Formula  Space group  System  Method  Volume [Å³ per atom]  expt.
ScTiSO<sub>6</sub>  P312  -  MACE-MPA-0 (machine-learned potential)  10.3  -
CuAgBr<sub>2</sub>  R3m  -  PBE  26.4  -
SnPbSe2  R-3m  -2.4% biaxial strain in the (10-10) plane  PBE  28.2  -
Mg2MoC2F  P-6m2  -  PBEsol  12.1  -
ZrTiSi<sub>2</sub>  Pmm2  P = 5 GPa  MACE-MPA-0 (machine-learned potential)  16.0  -
Mn<sub>2</sub>NiLiSb<sub>2</sub>  R3m  -  PBEsol  17.3  -
cobalt monotelluride  P6<sub>3</sub>/mmc  -  PBEsol  16.7  -
NaCl-type tungsten mononitride  -  -  PBE  10.3  WN (P-6m2): volume = 10.23 Å³/atom (diffraction)